Computed values

## trigonal GaAl₂N₃ (P3̄m1), pressurized to 6 GPa
MS2 results
computed minimum direct energy gap: 4.682 eV
experiment: GaAl2N3 (alloy, P63mc): band gap 4.87 eV (film, optical transmittance and reflectance)

## tetragonal Sr₂HFCl₂ (P4̄m2)
HSE12 results
computed minimum direct energy gap: 5.979 eV
Voigt–Reuss–Hill shear modulus: 25.19 GPa
Young's modulus E in the Hill approximation: 64.00 GPa
C11: 84.77 GPa
C12: 22.90 GPa
C13: 34.81 GPa

## BaCdOS (P63mc)
HISS+SOC results
computed minimum direct energy gap: 3.505 eV

## Ca2MgO3 (P-3m1)
DFT (PBEsol) results
computed minimum direct energy gap: 4.373 eV

## monoclinic In₂S₃ (C2/m)
HSE06+D3(BJ) results
computed minimum direct energy gap: 1.857 eV
experiment: In2S3 (β, I41/amd): smallest direct gap 2.03 eV (300 K, optical)

## hexagonal Sr₄Ta₂O₉ (P6₃/m), cell parameters taken from Ca₄Ta₂O₉
r²SCANh+SOC results
computed minimum direct energy gap: 5.918 eV

## trigonal Hg₂Mg₄SeTe₅ (P3m1)
GW (G0W0@r²SCAN) results
computed minimum direct energy gap: 0.799 eV

## rhombohedral LaNaS₂ (R3m), cell parameters taken from LaInS₂
DFT (r2SCAN) results
computed minimum direct energy gap: 3.410 eV

## Ba2AlNbO6 (Fm-3m), +2.4% uniaxial strain along [111]
DSH results
computed minimum direct energy gap: 5.484 eV

## rhombohedral Al₅N₂P₃ (R3m)
HSE03 results
computed minimum direct energy gap: 0.413 eV
hole effective mass m_h* harmonically averaged over directions: 0.395 m_e
Voigt–Reuss–Hill shear modulus: 58.91 GPa
Young's modulus E in the Hill approximation: 150.4 GPa
C11: 188.1 GPa
C12: 66.26 GPa

## Pb3SnO6 (R-3), +2% uniaxial strain along [11-20]
WC results
computed minimum direct energy gap: 1.387 eV

## ε-Bi₂O₃, under biaxial strain of -1.5% in the (100) plane
DFT (PBEsol) results
computed minimum direct energy gap: 2.236 eV
experiment: unstrained Bi2O3 (β, tetragonal, P-421c): band gap 2.58 eV

## monoclinic Na₂In₂S₃Se (C2), cell parameters taken from Ag₂In₂S₃Se
r²SCANh results
computed minimum direct energy gap: 3.226 eV
experiment: unstrained NaInS1.5Se0.5 (alloy, R-3m): band gap 2.89 eV (optical reflectance)

## Cs4SSe (P4/mmm)
GW (G0W0@PBEsol) results
computed minimum direct energy gap: 3.136 eV

## LuGaF6 (R-3)
DFT (PBEsol) results
computed minimum direct energy gap: 6.088 eV

## trigonal KNaAg₂Se₂ (P3̄m1)
M05-2X results
computed minimum direct energy gap: 3.509 eV

## rhombohedral InScAl₃N₅ (R3m), cell parameters taken from InGaAl₃N₅
DFT (LDA) results
computed minimum direct energy gap: 1.679 eV

## rhombohedral MgPdO₃ (R3̄)
mTASK results
computed minimum direct energy gap: 2.499 eV

## monoclinic HfZrS₄ (P2/m)
CAM-B3LYP results
computed minimum direct energy gap: 4.504 eV

## orthorhombic CuBiZrS₄ (Imma), pressurized to 2 GPa
M06 results
computed minimum direct energy gap: 1.735 eV

## rhombohedral Na₄BaP₂ (R3̄m)
DFT (PBEsol) results
computed minimum direct energy gap: 0.952 eV

## monoclinic Na₂ZnGeS₃Te (Cm), cell parameters taken from Ag₂ZnGeS₃Te
DFT (r2SCAN) results
computed minimum direct energy gap: 1.419 eV

## chalcopyrite AgAlSe₂, pressurized to 1 GPa
hybrid DFT (HSE06) results
computed minimum direct energy gap: 2.361 eV
experiment: AgAlSe2 (I-42d) at ambient pressure: band gap 2.55 eV

## cubic NaLi₃TiS₄ (P4̄3m)
M08-SO results
computed minimum direct energy gap: 6.408 eV

## hexagonal WSi2 (P6222)
sX-LDA results
computed minimum direct energy gap: 0.946 eV

## Li2SOH2 (Pmn21)
rev-vdW-DF2 results
computed minimum direct energy gap: 3.208 eV

## anatase TiO₂ (I4₁/amd), [001], [100] shear strain component = +3%
r²SCAN+D3(BJ)-ATM results
computed minimum direct energy gap: 2.876 eV
experiment: unstrained TiO2 (anatase, I41/amd): smallest direct gap 3.98 eV (experiment quoted from earlier work)

## monoclinic Ag₄ZrTe₃S (Cm)
mTASK results
computed minimum direct energy gap: 2.584 eV

## orthorhombic MgCdZnTe₃ (Imm2)
DFT (r2SCAN) results
computed minimum direct energy gap: 1.785 eV

## rhombohedral Ca₂AsI (R3m)
r²SCAN0 results
computed minimum direct energy gap: 3.587 eV

## trigonal InAl₃P₃As (P3m1)
hybrid DFT (HSE06) results
computed minimum direct energy gap: 2.362 eV

## cubic InN (F4̄3m)
HSEsol results
computed minimum direct energy gap: 0.410 eV
experiment: band gap 0.61 eV (zincblende, direct)